## Eu<sub>3</sub>HgSTe<sub>3</sub> (R3m), (11-20) biaxial strain, ε = +1%
DFT (PBEsol) results
computed band gap: 0.00 eV

## BeKP (P6<sub>3</sub>/mmc)
optPBE-vdW results
computed band gap: 1.19 eV

## BCsF<sub>2</sub>H<sub>2</sub> (P-4m2), Pmm2 configuration, 67% heteroatomic pairs
rSCAN results
computed band gap: 5.32 eV

## TiNbRh2Cu (Ama2)
HISS results
computed band gap: 0.00 eV

## As<sub>4</sub>Cu<sub>4</sub>Y<sub>3</sub> (Immm)
HSEsol results
computed band gap: 0.00 eV

## FeGaIrMn (F-43m)
TM results
computed band gap: 0.00 eV

## Ba2LaAcO4Br2 (Amm2), on the lattice of Ba2LaAcO4I2
hybrid DFT (HSE06) results
computed band gap: 4.36 eV

## MgNSc<sub>2</sub> (P6<sub>3</sub>/mmc), (0001) biaxial strain, ε = -1.5%
vdW-DF results
computed band gap: 0.00 eV

## TiCr2AlC2 (P63/mmc), +2.25% shear strain between [11-20] and [0001]
hybrid DFT (HSE06) results
computed band gap: 0.00 eV

## C7H5BrSe2 (P21)
v2-sregTM results
computed band gap: 1.19 eV

## CdPd<sub>2</sub>Y<sub>3</sub> (P4/mmm)
HISS results
computed band gap: 0.00 eV

## Mg<sub>5</sub>STe<sub>5</sub>Zn (P3m1)
hybrid DFT (HSE06) results
computed band gap: 2.43 eV

## Ag2GeS3 (Cmc21)
hybrid DFT (HSE06) results
computed band gap: 1.78 eV
measured: band gap = 2.04 eV (powder, UV-vis diffuse reflectance)

## C<sub>6</sub>H<sub>4</sub>ClP<sub>3</sub> (P-1)
HSE06+D3(BJ) results
computed band gap: 1.09 eV

## C<sub>6</sub>H<sub>5</sub>NO<sub>3</sub> (P2<sub>1</sub>/m), pressure: 1 GPa
DD-PBE0 results
computed band gap: 4.95 eV

## BiCo<sub>2</sub>GaNb<sub>2</sub> (I-42d)
HSE12s results
computed band gap: 1.15 eV

## tin oxalate (SnC<sub>2</sub>O<sub>4</sub>) (C2/c)
B1WC results
computed band gap: 3.72 eV

## CeInPd<sub>2</sub> (Fm-3m)
DFT (PBEsol) results
computed band gap: 0.00 eV
measured: CeInPd2 (P63/mmc): band gap = 0 eV (a metal, no gap)

## Ti10Mn8FeCo (I4/mmm)
DFT (PBEsol) results
computed band gap: 0.00 eV

## BeMgSe<sub>2</sub> (I-42d)
BEEF-vdW results
computed band gap: 3.04 eV

## S<sub>7</sub>Si<sub>2</sub>Y<sub>2</sub> (C2/m)
HSE03 results
computed band gap: 2.24 eV

## As<sub>3</sub>B<sub>2</sub>In<sub>2</sub>P (Fmm2)
hybrid DFT (HSE06) results
computed band gap: 0.50 eV

## C<sub>3</sub>N<sub>4</sub>Zr<sub>7</sub> (R-3m)
DFT (r2SCAN) results
computed band gap: 0.00 eV

## Ag2CdSiSe2Te2 (Fmm2)
sX-LDA results
computed band gap: 0.58 eV

## HfSSe<sub>2</sub>TeZr (Pm), (100) biaxial strain, ε = -1.5%
r2SCAN+D3(BJ) results
computed band gap: 0.00 eV

## benzene (C<sub>6</sub>H<sub>6</sub>) (Pbca), under biaxial strain of +2.25% in the (010) plane, other dimensions fixed
MN12-SX results
computed band gap: 5.27 eV
measured: unstrained C6H6 (Pbca): optical gap = 4.7 eV (lowest singlet exciton)

## Ba<sub>2</sub>N<sub>2</sub>Ru (I4/mmm)
DFT (r2SCAN) results
remark: doubtful: the gap is so narrow that the bands may be crossed or inverted
computed band gap: 0.08 eV

## Nb<sub>5</sub>Te<sub>2</sub> (I4/mmm)
PBEsol+DMFT results
computed band gap: 0.00 eV

## Mn2CuAl5 (Amm2)
hybrid DFT (HSE06) results
computed band gap: 0.00 eV

## Al2Se5 (C2/m)
rVV10 results
computed band gap: 1.08 eV

## NiPd<sub>2</sub> (C2/m), pressure: 16 GPa
hybrid DFT (HSE06) results
computed band gap: 0.00 eV

## Al2In4SbPAs4 (Cm)
PBEsol+D3(BJ) results
computed band gap: 0.20 eV